* Sn2GeTeSe3 (P1, No. 1): PBEsol density of states within about 0.4 eV of the Fermi level 0.360 states/eV per atom
* CrBr2 (Cmc21): r²SCAN+D3(BJ) (remark: not the ground state) bulk modulus 20 GPa
* Al8AgNiPt2 (P2/m, No. 10): r2SCAN (remark: doubtful: it includes the strain energy of another functional's geometry) formation energy -0.43 eV/atom
* Nb4O5 (P42/nmc): PBEsol theoretical band gap 0.00 eV
* YO3 (Cmcm, No. 63): PBEsol density of states within about 0.2 eV of the Fermi level 0.157 states/eV per atom
* TiBi2SrO6 (R3, No. 146), under 6 GPa: TPSS (remark: doubtful) electron effective mass 1.48 m_e
* SnHgPb3S5 (R3m, No. 160): PBEsol theoretical smallest direct gap 0.218 eV
* Ni6Ti7 (R-3m, No. 166), (0001) in-plane biaxial strain of +1.5%, no out-of-plane cell relaxation: PET-OMat-S (machine-learned potential) energy relative to the unstrained cell 6.537 meV/atom, mean in-plane stress, positive in tension 4.836 GPa
* β-HfBaP2O8: HSE06+BSE binding energy of the lowest direct exciton 1.218 eV, energy of the lowest bright exciton 5.465 eV, onset of strong absorption (10 per μm) 5.344 eV, reflectance at 589 nm 7.413 %, refractive index at 589 nm 1.748
* BeMg4Te5 (I-4): LDA theoretical smallest direct gap 2.248 eV
* HgAsSb (P3m1, No. 156), (0001) in-plane biaxial strain of +2%, no out-of-plane cell relaxation: HSE06 (remark: doubtful: a control may not isolate what it is meant to, or may not be quite as described) energy relative to the unstrained cell 3.075 meV/atom, mean in-plane stress, positive in tension 0.162 GPa
* SnAg2Cl6 (R-3, No. 148): PET-MAD-S 1.6+D3(BJ) (machine-learned potential) formation energy -0.98 eV/atom
* MoTa2O8 (Cmm2, No. 35), (100) in-plane biaxial strain of +2.4%, no out-of-plane cell relaxation: SevenNet-l3i5 (machine-learned potential) energy relative to the unstrained cell 17.43 meV/atom, mean in-plane stress, positive in tension 7.369 GPa
* SnCuYS3 (P2_1/m, No. 11): PBEsol lowest optical phonon at the zone centre (negative if imaginary) 44.09 cm⁻¹, mean electronic relative permittivity 10.27, long-wavelength refractive index (mean over directions) 3.205
* CoNiAl6 (P-6m2): MACE-MPA-0 (machine-learned potential) (remark: without LO-TO splitting) highest zone-center phonon 406 cm-1
* BaTiSe3 (barium titanium selenide) (P3m1, No. 156): MS2 theoretical smallest direct gap 0.928 eV [experimental value: BaTiSe3 (P31c): band gap = 0.2 eV (lowest absorption edge in polarised infrared transmission)]
* rock-salt calcium oxide: HSE12 electron effective mass 0.54 m_e [experimental value: CaO (phase not stated): electron mass = 0.5 m_e (700 K, Hall mobility)]
* C26H10N4 (P-1, No. 2), under 4 GPa: rVV10 (remark: doubtful: the cell isn't fully relaxed) lowest optical phonon at the zone centre (negative if imaginary) 55.44 cm⁻¹
* Bi2Eu2Yb2O (I4/mmm, No. 139), under biaxial strain of +4.5% in the (001) plane: PBEsol (remark: 4f moments left out) magnetic moment 2.00 μB/atom
* KRbP6 (I422, No. 97): HSE06 theoretical band gap 1.93 eV
* Nb3SeS (Cmcm): BEEF-vdW volume 19.8 Å³/atom
* SnHgCu2Se2Te2 (P1, No. 1): r2SCAN lattice constant a 6.054 Å, lattice constant b 6.067 Å, lattice constant c 7.321 Å, density 6.509 g/cm³, mean distance to the nearest neighbour 2.522 Å
* C5H5BrIN (P2_1/m, No. 11): MGGAC (remark: doubtful) electron effective mass 3.75 m_e
* ZnSc6S2 (P-62m, No. 189): OFR2 density of states within about 0.2 eV of the Fermi level 1.300 states/eV per atom
* KO3I (P2_1/m, No. 11): TPSS (remark: doubtful: it includes the strain energy of another functional's geometry) formation energy -0.92 eV/atom [experimental value: formation enthalpy = -508.2 kJ/mol (monoclinic, 298 K)]
* MnFe3In4 (P4/mmm): LDA (remark: doubtful: it relaxed to a cell whose proportions differ from the given one's by over 8%) volume 14.7 Å³/atom
* Al3Ti2 (I4/mmm, No. 139): r2SCAN density of states within about 0.2 eV of the Fermi level 0.671 states/eV per atom
* Rh2FeGe (I4/mmm, No. 139), moments aligned in the same direction: PBEsol density of states within about 0.4 eV of the Fermi level 0.814 states/eV per atom, spin polarisation near the Fermi level -54.34 %, largest spin moment on one atom 2.950 μB
* Co2Zn2SnGe (Amm2): r2SCAN volume 15.6 Å³/atom
* RhPd2Pt2 (C2/m), on the lattice of RhNi2Pt2: r2SCAN mean distance to the nearest neighbour 2.644 Å, mean distance from the Pd site to its 12 nearest neighbours 2.665 Å
* Mn2CoFe3 (C2/m, No. 12): PBEsol (remark: doubtful) shortest distance from Fe to its first shell of neighbours 2.424 Å, longest distance from Fe to its first shell of neighbours 2.473 Å
* In4AlP4Sb (R3m), +1% uniaxial strain along [0001]: r2SCAN lattice constant a 4.188 Å, lattice constant c 52.28 Å, density 4.592 g/cm³, mean distance to the nearest neighbour 2.538 Å, shortest distance from P to its first shell of neighbours 2.369 Å, longest distance from P to its first shell of neighbours 2.572 Å